Simulation summary

Compound; Symmetry; System; Theory; Volume [Å³ per atom]; lab value
ordered Mg0.5Zn0.5MoAs2; P-3m1; -; DFT (PBEsol); 17.4; -
AgRbSiCl6; P312; -; SevenNet-0+D3(BJ) (machine-learned potential); 28.5; -
Cu3GeO4; I-42m; -; SevenNet-0 (machine-learned potential); 12.0; -
Ti4AuAl3; P4/mmm; -; SevenNet-l3i5 (machine-learned potential); 16.4; -
NaO; Cmce; -; SevenNet-0 (machine-learned potential); 13.7; NaO (P-62m): volume 12.40 Å³/atom (diffraction)
C18H8B2N4O4; P-1; at 1 GPa; HSE06+D3(BJ); 10.5; C18H8B2N4O4 (P-1) at ambient pressure: volume 11.64 Å³/atom (173 K, diffraction)
Cd7Ir3; Im-3m; -0.5% biaxial strain in the (111) plane; CHGNet 0.3.0 (machine-learned potential); 20.8; -
ordered HgS0.25Se0.5Te0.25; P4mm; -; PET-MAD-S 1.6 (machine-learned potential); 24.6; -
Hg2Ba2AsSbF2; P4mm; -; r2SCAN meta-GGA; 25.0; -
PdCs2S2; Cmc21; -3.6% biaxial strain in the (100) plane; r2SCAN meta-GGA; 28.6; -
GaNi6Ti; P4/mmm; -; HSE12s; 11.1; -
GaMgLa; P63/mmc; -; PET-OMat-S (machine-learned potential); 25.7; GaMgLa (P-62m): volume 25.56 Å³/atom (diffraction)
ordered NaSi0.75Ge0.25; Pmm2; -; PET-OMAD-S (machine-learned potential); 23.6; -
SnSiO4; P312; +1.5% biaxial strain in the (0001) plane; r2SCAN meta-GGA; 19.8; -
CH4N2O; P21212; at 1 GPa; PBEsol+D3(BJ); 7.5; -
TaB; Fm-3m; -; HSE06 hybrid DFT; 12.0; TaB (Cmcm): volume 11.21 Å³/atom (diffraction)